Calculated properties

DFT (r2SCAN) predicts that Ti3PdO in I4/mcm (remark: the magnetic order is undecided) has a net spin moment of 0.3 μB/atom. DFT (r2SCAN) predicts that Sr3CaHf4O12(010) surface in Pm has an ionization potential (IP) of 4.6 eV. the study of a defect (r2SCAN, against HSE06's band edges) gives interstitial Br in La2O2(O2) in C2/m a defect formation enthalpy at mid-gap EF under the growth conditions most favourable to the defect of 4.04 eV and an interstitial E_f at EF = Eg/2 (elemental chemical potential) of 2.96 eV. DFT (r2SCAN) predicts that the (001) surface of CeFe2Si2 in I4/mmm has a WF of 2.5 eV. DFT (r2SCAN) predicts that ScZn8Si7Sb16(001) surface in I-4 has a surface energy per unit area of 0.6 J/m^2. DFT (r2SCAN) gives Fe5Al4Si in P4/mmm (remark: the magnetic order is undecided) a net spin moment of 0.3 μB/atom. DFT (r2SCAN) predicts that Zr2Ti3Os(20-25) surface in R-3m has a surface energy per unit area of 2.4 J/m^2. DFT (r2SCAN) predicts that LiNiBi2 in P-3m1 has a formation enthalpy of -0.2 eV atom⁻¹. hybrid DFT (HSE06) gives BaSnS2 in P2_1/c a theoretical electronic band gap of 2.4 eV. In experiments on it, the band gap is 2.4 eV (monoclinic). RPBE gives CeCo3Cu2(10-10) surface in P6/mmm a surface energy per unit area of 1.4 J/m^2. DFT (r2SCAN) gives Np2Ni3Si5 in Ibam a shear modulus μ of 84 GPa and an elastic modulus of 210 GPa. DFT (r2SCAN) predicts that Li2MgGeO4(010) surface in Pc has an ionization potential (IP) of 5.8 eV. rev-vdW-DF2 gives CdAlSbTe in R3m a net spin moment of 0.0 μB/atom. DFT (r2SCAN) gives YZr3N(221) surface in Pm-3m a WF of 3.3 eV. hybrid DFT (HSE06) predicts that ScMoO4 in P-1 (no spin) has a theoretical electronic band gap of 2.0 eV. r2SCAN, at 300 K with vibrations predicts that Ta5Ru in C2/m has a vibrationally corrected r²SCAN volume at 300 K of 17.24 Å3/atom. r2SCAN+U predicts that NaCrSi2O6 in C2/c has a shear modulus μ of 80 GPa and an elastic modulus of 200 GPa. hybrid DFT (HSE06) predicts that SrAl2O4 in Pnma has an atomic volume of 10 Å3/atom. When SrAl2O4 (P21) is measured, the volume is 13.71 Å³/atom (diffraction). constrained RPA (on r2SCAN's bands without spin) gives pyrochlore Y2Ru2O7 (bands: r2scan) a U_cRPA (frontier d bands) of 2.7 eV, a JH (cRPA, frontier d bands) of 0.30 eV, a U_cRPA/W for the frontier d states of 1.33 and an energy cost of moving an electron between two ions divided by the hopping broadening of its orbitals of 1.51. HSE06 with spin-orbit coupling where it matters, averaged at 300 K, over all directions gives zinc-blende InP in F-43m an average effective mass of holes with the HSE06 hybrid functional of 0.55 mₑ. Experiment gives InP (F-43m) a hole mass of 0.64 m_e (weighted average). r2SCAN+U gives Mo31O45(SeO3) in R3 (remark: the magnetic order is undecided) a maximum local magnetic moment of 1.75 μ_B, a magnetisation μ0M of 0.05 T and a lowest energy among non-FM spin configurations, referenced to FM of -226 meV per magnetic atom. hybrid DFT (HSE06) predicts that DyBiSe3 in Pnma (remark: 4f levels left out) has a theoretical smallest direct gap of 1.80 eV. DFT (r2SCAN) predicts that MgSi(012) surface in P2_1/m has a WF of 4.2 eV. DFT (r2SCAN) gives CoIr2Te6(20-1) surface in C2/m a WF of 5.0 eV. DFT (r2SCAN) gives ScHf4TaGe4 in P4/m a shear modulus μ of 90 GPa and an elastic modulus of 222 GPa. hybrid DFT (HSE06) gives La3YO6 in Ia-3 a net spin moment of 0.0 μB/atom. DFT (r2SCAN) predicts that the (001) surface of Heusler Co2MnGa in Fm-3m (remark: on the Co side of (001), nearest to Co) has an Ea(H2O* dissociation, r2SCAN) of 0.35 eV and an ETS(H2O dissociation, r²SCAN) of -0.185 eV. DFT (r2SCAN) predicts that Cu2CdO4 in I4_1/a has a theoretical density of 6.76 g/cm^3, an energy above the convex hull of competing phases of -65 meV per atom and a cohesive energy per atom of 3.76 eV atom⁻¹. the study of a defect (r2SCAN+rVV10, against HSE06's band edges) gives a B dopant on a Sb site (B_Sb) in Sr5Sb2O2 in Ima2 a defect formation enthalpy at mid-gap EF under the growth conditions most favourable to the defect of 2.26 eV and a defect formation energy at mid-gap on the lowest-energy site under the most favorable growth conditions of 2.26 eV. DFT (r2SCAN) predicts that Mo9Ni7P6 in P-1 has a bulk elastic modulus of 260 GPa. r2SCAN+rVV10 gives Zr4BN3(111) surface in Cmcm a WF of 2.8 eV. DFT (r2SCAN) gives Gd7BiNb8O32 in C2 (remark: the magnetic order is undecided) a net spin moment of 0.1 μB/atom.